Crystal; Space group; Case; Functional; Remark; Result; experimental value
zinc-blende HgSe; F-43m; -; LAK; -; K0 43 GPa; bulk modulus = 50 GPa (zincblende)
hexagonal titanium diboride; -; -; r2SCAN-L; -; "a-axis length 3.023 Å; c 3.229 Å"; a = 3.026 Å (hexagonal)
inverse spinel magnesium ferrite; Imma; -; PBE+D3; D3 may have made this false; "shear modulus of a randomly oriented polycrystal 70.8 GPa; polycrystalline elastic modulus E 185 GPa; isotropic Poisson's ratio 0.309"; MgFe2O4 (alloy, Fd-3m): shear modulus = 80.1 GPa (ultrasonics at 300 MPa)
Ba3GeS5; Pnma; on the r2SCAN+rVV10 structure; PBE0; -; computed direct gap Eg^dir 3.99 eV; band gap = 3.0 eV (orthorhombic, single crystal)